At the r²SCAN level, Sr₃Hf₂O₇ [Cmcm] shows an E_f of -3.5 eV/atom.

According to GGA-PBEsol, Ca2YSe3 [P-3m1] has an E_f of -2.0 eV/atom.

At the r²SCAN+rVV10 level, V₃Mn₂Ru [P4/mmm] shows an E_f of -0.3 eV/atom.

At the r²SCAN level, Zr₄Zn₂O [C2/m] shows an E_f of -1.0 eV/atom.

At the r²SCAN level, TiCo₃Ga₂ [P-3m1] shows an E_f of -0.4 eV/atom.

According to r²SCAN, Ho₅BeS₄ [I4/m] has an E_f of -1.8 eV/atom.

At the HSE06 level, Zn₄OS₃ [P-43m] shows an E_f of -1.0 eV/atom.

At the r²SCAN+U level, CaCoZr(PO4)3 [R3c] shows an E_f of -2.7 eV/atom.

According to r²SCAN, In₂HfS₃ [P2₁/m] has an E_f of -1.1 eV/atom.

At the r²SCAN+rVV10 level, Mg₂TaN₂ [P-3m1] shows an E_f of -1.0 eV/atom.

At the r²SCAN level, B2 zirconium cobalt [Pm-3m] (non-spin-polarized) shows an E_f of -0.1 eV/atom. In the lab, ZrCo (Pm-3m) shows a formation enthalpy of -71.6 kJ/mol (298 K, direct synthesis calorimetry).

According to r²SCAN+rVV10, Hf₅Sn₂ [Ibam] has an E_f of -0.3 eV/atom.

According to r²SCAN+rVV10, KCd₂Bi₂ [P4/nmm] has an E_f of -0.3 eV/atom.

According to r²SCAN, RhCu₄ [I4/m] has an E_f of 0.0 eV/atom.

At the r²SCAN level, Y3NiGe3 [C2/m] shows an E_f of -0.9 eV/atom.

At the HSE06+D3 level, lithium lead triiodide [Cmc2₁] shows an E_f of -0.9 eV/atom.